First-principles data

[revPBE] Li5NCl2 in R-3m, at 3 GPa: calculated Eg = 2.08 eV
[DFT-HSE06] HfO4Ti in #115: calculated Eg = 3.85 eV; vs observed: HfO4Ti (orthorhombic, Pbcn): optical gap = 3.42 eV (nanostructure, nanocrystalline sputtered film, allowed indirect transition, optical transmission)
[HSE03] InN2Sc in #166, uniaxial [0001] strain of -2.25%, laterally clamped: calculated Eg = 3.01 eV
[RPBE] Sc3AlN4 in Cmmm, -1.6% biaxial strain in the (001) plane: calculated Eg = 0.24 eV
[GLLB-SC] Hf4S7Te in #160: calculated Eg = 0.71 eV
[r2SCAN+rVV10] rock-salt YSe in Fm-3m, -3% biaxial strain in the (001) plane: calculated Eg = 0.00 eV; vs observed: unstrained YSe (Fm-3m): band gap = 0 eV (a metal, no gap)
[DFT-PBEsol] defect chalcopyrite CdGa2Te4 in #82: calculated Eg = 1.13 eV
[GW (G0W0@PBE)] 4H-SiC in P63mc, at 15 GPa: calculated Eg = 3.11 eV; vs observed: SiC (4H, P63mc) at ambient pressure: band gap = 3.23 eV (approximate)
[DFT-PBE] O2Si in #46, +2.25% (100) biaxial strain: calculated Eg = 5.62 eV; vs observed: unstrained O2Si (phase not stated): band gap = 8.95 eV
[DFT (LDA)] Co4GeSi3 in R3: calculated Eg = 0.00 eV
[r2SCAN+rVV10] Hf5S2Se8 in #164: calculated Eg = 0.59 eV; vs observed: HfS0.4Se1.6 (alloy, CdI2-type layered hexagonal, P-3m1): band gap = 1.35 eV (300 K, optical absorption)
[HSEsol] monoclinic MnSb2S4 in C2/m: calculated Eg = 1.59 eV; vs observed: MnSb2S4 (phase not stated): band gap = 1.0 eV (600 to 750 K, thermal gap, electrical conductivity)
[LDA (VWN)] AgAl4Pd in #123, using the PdCuAl4 cell parameters: calculated Eg = 0.00 eV
[DFT (LDA)] TiW in #65, -2% (001) biaxial strain: calculated Eg = 0.00 eV
[r2SCAN+rVV10] Mg5PbS2Se4 in #8: calculated Eg = 1.76 eV
[PBE0@PBE] Al2O3 in R3m, -1% biaxial strain in the (0001) plane: calculated Eg = 6.59 eV; vs observed: unstrained Al2O3 (phase not stated): band gap = 8.8 eV (approximate)
[DFT-PBE] Rh2Sn in #62, +1% axial strain in the [010] direction: calculated Eg = 0.00 eV
[HSE06@PBE] AlFPbS2 in #123, applied [001]–[100] shear of +4.5%: calculated Eg = 1.00 eV
[DFT-HSE06] Bi2O6Zn in #136, +3% (001) biaxial strain (remark: doubtful: the step to a band edge, which was taken from another method's bands, may not hold here): calculated Eg = 0.00 eV; vs observed: unstrained Bi2O6Zn (P42/mnm): band gap = 1.7 eV (powder, optical band gap)
[DFT-PBEsol] K2HfMoO6 in P4/mmm: calculated Eg = 0.00 eV
[HSE03] KHgSb in P63/mmc: calculated Eg = 0.00 eV; vs observed: band gap = 0.2 eV (roughly, an indirect gap, at 10 K, by angle-resolved photoemission, on a single crystal)
[HSE06@PBE] hexagonal CdS: calculated Eg = 2.11 eV; vs observed: band gap = 2.4 eV (295 K)
[DFT-PBE] MgO2Zn in #156, -2% axial strain in the [0001] direction: calculated Eg = 1.85 eV; vs observed: MgO2Zn (alloy, P63mc): band gap = 4.5 eV (film)
[DFT-HSE06] Al3As4In in #215: calculated Eg = 2.11 eV
[PBE+D4] AsGaInP in #8 (remark: doubtful: the gap is so narrow that the bands may be crossed or inverted): calculated Eg = 0.14 eV
[GW (G0W0@PBE)] cubic AlLaO3 in #221: calculated Eg = 4.70 eV; vs observed: AlLaO3 (perovskite, R-3c): band gap = 5.6 eV
[DFT-HSE06] cubic perovskite O3PbSn: calculated Eg = 2.51 eV; vs observed: O3PbSn (Fd-3m): band gap = 2.8 eV (powder, UV-vis diffuse reflectance)
[LDA (VWN)] CuGaS2 in P4/mmm, -1.6% uniaxial strain along [001]: calculated Eg = 0.00 eV; vs observed: unstrained CuGaS2 (chalcopyrite, I-42d): band gap = 2.5 eV (298 K, direct)
[DFT-PBEsol] ClCs3I3Rb in #166, +2% equibiaxial strain in (10-10), other strain components zero: calculated Eg = 3.60 eV
[DFT (LDA)] Si3GeO8 in C2: calculated Eg = 4.67 eV
[DFT-HSE06] orthorhombic perovskite CrLaO3, (010)-layered antiferromagnetic order: calculated Eg = 3.78 eV; vs observed: CrLaO3 (Pnma): band gap = 3.21 eV (powder)
[HSE06@PBE] O8Si3W in #5, +2% axial strain in the [001] direction: calculated Eg = 2.65 eV